Task: estimate the PBEsol result for Mg2Hf2SnO8 (C2/m, #12).
Answer: conduction-band effective mass 0.43 m0

Q: What does r2SCAN-L give for Re4Fe2PtNi3 (P4mm, #99)?
A: The magnetic moment per atom is 0.46 μB per atom.

Q: What does r2SCAN give for Na5InF8 (I-4, #82)?
A: The structural energy difference relative to the R-3m form is -0.09 meV per atom.

Task: estimate the PBEsol result for WIrO4 (Cmmm, #65) ((100)-plane biaxial strain: +0.5%).
Answer: DOS within ~0.2 eV of E_F 0.276 states/eV per atom, total energy per atom referenced to zero strain 0.943 meV per atom and avg. in-plane stress (+ = tension) 3.049 GPa

Task: estimate the HSE06+D3(BJ) result for C6H12N4O8Ge (P-1, #2) (remark: doubtful: the cell isn't fully relaxed).
Answer: theoretical VBM–CBM gap 4.93 eV

Task: estimate the rVV10 result for C7H5IO2 (P21) (at 3 GPa).
Answer: directional harmonic mean hole mass ⟨1/m_h*⟩⁻¹ 1.241 m0

Task: estimate the r2SCAN result for TiPt4S3Se7 (P3m1, #156).
Answer: DOS within ~0.4 eV of E_F 0.173 states/eV per atom

Q: What does HSE06 give for Cs2IrF6 (P-3m1, #164)?
A: The largest atomic spin magnetic moment is 0.635 μB.

Q: What does r2SCAN+D3(BJ) give for NiSnBi (R-3m, #166)?
A: The mean atomic volume is 22.7 Å3/atom.

Q: What does HSE06 give for Cs3SO4F (P-43m, #215)?
A: The Poisson's ratio (Voigt–Reuss–Hill average) is 0.299, the polycrystalline longitudinal sound velocity is 3.144 km/s, the isotropic aggregate V_S is 1.683 km/s and the Debye temperature derived from elastic moduli is 195.2 K.

Task: estimate the N12 result for MgAg2MnO4 (P2/m, #10) ((001)-plane biaxial strain: -2.25%).
Answer: magnetic moment per atom 0.38 μB per atom

Q: What does r2SCAN give for ScNi2Cd (Fm-3m, #225)?
A: The DOS within ~0.2 eV of E_F is 0.702 states/eV per atom, the average band velocity magnitude at E_F is 4.779 10⁵ m/s, the Voigt–Reuss–Hill shear modulus is 35.59 GPa, the VRH Young's modulus is 97.63 GPa, the elastic stiffness constant C11 is 143.7 GPa and the elastic stiffness constant C12 is 118.5 GPa.

Q: What does PET-OMat-S (machine-learned potential) give for Al5Zn (Pmma, #51)?
A: The mean atomic volume is 16.4 Å3/atom.

Task: estimate the PET-OMAD-S (machine-learned potential) result for V2MoSi5C8 (R3m, #160).
Answer: B_0 209 GPa

Q: What does optPBE-vdW give for Ca8Zn6CdSn (Cmmm)?
A: The DOS within ~0.4 eV of E_F is 0.602 states/eV per atom.

Task: estimate the r2SCAN result for Ba4Zr3S10 (I4/mmm) (+3% uniaxial strain along [110], other dimensions held).
Answer: total energy per atom referenced to zero strain 8.127 meV per atom and uniaxial stress (tension positive) 3.178 GPa

Task: estimate the rev-vdW-DF2 result for TeSO4 (C2/c, #15).
Answer: E_f -1.11 eV/atom

Q: What does PBEsol give for Mn2Mg5Ga (Pbam, #55)?
A: The lowest zone-center optical phonon frequency (negative if imaginary) is 51.72 cm^-1.

Q: What does PBEsol give for Au2CdGeSe3Te (Cm)?
A: The mean atomic volume is 26.6 Å3/atom.

Q: What does PET-OMAD-S (machine-learned potential) give for CuO (P42/mmc, #131)?
A: The mean atomic volume is 10.7 Å3/atom.
As measured, CuO (C2/c) has a volume of 10.13 Å³/atom (diffraction).

Task: estimate the HSE06 result for Zn2SnO4 (I-42d, #122) (pressurized to 2.5 GPa).
Answer: theoretical VBM–CBM gap 2.77 eV

Task: estimate the N12 result for LaYNi2Ge4 (Amm2, #38) ((001) in-plane biaxial strain of +1.5%, no out-of-plane cell relaxation).
Answer: DOS within ~0.2 eV of E_F 0.483 states/eV per atom

Q: What does PBEsol give for Na3PuO4 (Fmmm, #69) ((001)-plane biaxial strain: +3.6%)?
A: The magnetic moment per atom is 0.38 μB per atom.

Task: estimate the LAK result for B19 MoRh (Pmma) (+2.4% uniaxial strain along [100]).
Answer: DOS within ~0.2 eV of E_F 0.767 states/eV per atom and average band velocity magnitude at E_F 5.396 10⁵ m/s

Q: What does DD-r2SCANH give for C3H9ClSi (P21/m) (at 8 GPa)?
A: The theoretical minimum vertical band gap is 9.319 eV.

Task: estimate the HSE06+D3(BJ) result for ordered W0.25Mo0.75SSe0.5Te0.5 (P3m1, #156).
Answer: theoretical VBM–CBM gap 0.00 eV

Task: estimate the HSE12 result for simple cubic BaBiO3.
Answer: mean atomic volume 16.4 Å3/atom
In experiments on BaBiO3 (C2/m), the volume is 16.42 Å³/atom (diffraction).

Task: estimate the PET-MAD-S 1.6 (machine-learned potential) result for Au2AlF5 (Immm, #71).
Answer: mean atomic volume 13.2 Å3/atom

Q: What does HSE06 give for CoNi5Al2 (I4/mmm, #139) (cell parameters taken from Ni5PtAl2)?
A: The theoretical VBM–CBM gap is 0.00 eV.

Q: What does PET-OMat-S (machine-learned potential) give for Pt3Co5Pd2 (P3m1, #156) (remark: without LO-TO splitting)?
A: The highest optical phonon frequency at Γ is 280 cm^-1.

Q: What does r2SCAN+rVV10 give for TiMo2S8 (C2/m, #12) (cell parameters taken from ZrMo2S8)?
A: The mean nearest-neighbour distance is 2.242 angstrom and the mean distance d_avg of the 6 nearest atoms from the Ti site is 2.435 angstrom.

Q: What does PET-OMat-S (machine-learned potential) give for MoCrW (P-4m2, #115) (remark: without LO-TO splitting)?
A: The highest optical phonon frequency at Γ is 388 cm^-1.